Calculated properties

Sr2SiF8 (C2/m), +3% uniaxial strain along [001]; HSE06+BSE; index of refraction n at a wavelength of 589 nm accounting for electron-hole attraction: 1.494
monoclinic Li2MgSe4Sn (P2/m); LDA (remark: doubtful: it includes the strain energy of another functional's geometry); formation enthalpy: -0.92 eV atom⁻¹
orthorhombic Al2Se3SrTe (Aem2); r2SCAN; polycrystalline longitudinal elastic wave velocity v_l: 3.644 km s⁻¹; isotropic aggregate V_S: 2.102 km s⁻¹; Debye temperature from elastic constants: 226.6 K
trigonal LiNaS2Zn (P3m1); AFQMC; E_coh: 3.320 eV atom⁻¹
monoclinic AgGe2Li3O6 (P2_1); r2SCAN; formation enthalpy: -1.75 eV atom⁻¹
monoclinic AuKRbSb (P2_1/m); r2SCAN; min. optical phonon freq. at Γ (imag. as negative): 35.00 cm-1
trigonal HgF2 (mercuric fluoride) (P3m1); r2SCAN+rVV10 (remark: without LO-TO splitting); maximum zone-center phonon frequency (no LO-TO splitting): 302 cm-1
rhombohedral AlBP2 (R3m), external pressure of 3 GPa; r2SCAN-L; mean atomic volume: 15.5 Å³/atom
H (Pa-3), at 1 GPa; HSE06+D3 (remark: doubtful: two programs disagree under rVV10); mean atomic volume: 8.4 Å³/atom
rhombohedral AlCNb2 (R-3m), +1.5% isotropic strain within the (0001) plane; PBEsol; mean atomic volume: 14.8 Å³/atom
VRuNi (P-6m2); HSE06; elastic stiffness c13: 170.2 GPa; elastic stiffness c33: 513.7 GPa; elastic stiffness c44: 45.53 GPa; Voigt-Reuss-Hill Poisson ratio ν_VRH: 0.348; polycrystalline longitudinal elastic wave velocity v_l: 6.371 km s⁻¹; isotropic aggregate V_S: 3.075 km s⁻¹
Mn3Rh (Pm-3m), +2.25% biaxial strain in the (001) plane; PBEsol+DMFT; largest long-lived d-shell local moment in the paramagnetic state: 1.794 μB; largest instantaneous d-shell magnetic moment: 2.667 μB; quasiparticle mass enhancement factor m*/m_b: 3.912
NaLiCdSnTe4 (I-4); rVV10; electron effective mass: 0.19 m_0
RbCsMgBr3Cl (Imm2); LDA (VWN) (remark: doubtful: it includes the strain energy of another functional's geometry); ΔH_mix relative to RbCsMgCl4 (I4mm) and RbCsMgBr4 (I4mm): -8.969 meV/atom
rhombohedral Hg4STe3 (R3m), with the lattice vectors of Cd4STe3; r2SCAN+SOC; density of states within about 0.2 eV of the Fermi energy: 0.036 states/eV per atom
tetragonal Li5PSe (P4/mmm); DD-PBE0; theoretical lowest direct band-gap energy E_dir: 3.110 eV
MoSi2-type AlAu2 (I4/mmm); PET-OMat-S (machine-learned potential); formation enthalpy: -0.32 eV atom⁻¹ [lab value: AlAu2 (γ): formation enthalpy = -104.7 kJ/mol, or -0.3617 eV/atom]
rhombohedral ScAlO3 (scandium aluminate) (R-3); r2SCAN; mean atomic volume: 10.0 Å³/atom [lab value: ScAlO3 (Pnma): volume = 9.30 Å³/atom (diffraction)]
orthorhombic AgIr2Sc3 (Cmmm), with the lattice vectors of Sc3Ir2Cu; PBEsol; ρ(300 K): 10.8 μΩ·cm
tetragonal BaBr4Cs2I2Mg (I4/mmm); PBEsol; electron effective mass: 0.30 m_0
trigonal MgS3Se3Zn5 (P3m1), +1.2% isotropic strain within the (0001) plane; r2SCAN (remark: without LO-TO splitting); maximum zone-center phonon frequency (no LO-TO splitting): 358 cm-1
monoclinic Cu2SnY2 (P2/m); r2SCAN+D3(BJ)-ATM; density of states within about 0.4 eV of the Fermi energy: 0.612 states/eV per atom
tetragonal Bi2BrInO4 (P4/mmm); MACE-MPA-0 (machine-learned potential) (remark: without LO-TO splitting); maximum zone-center phonon frequency (no LO-TO splitting): 533 cm-1
tetragonal MgN2Zr (I4_1/amd), -1% isotropic strain within the (001) plane; r2SCAN; ε_zz (z normal to the (001) plane): 0.947 %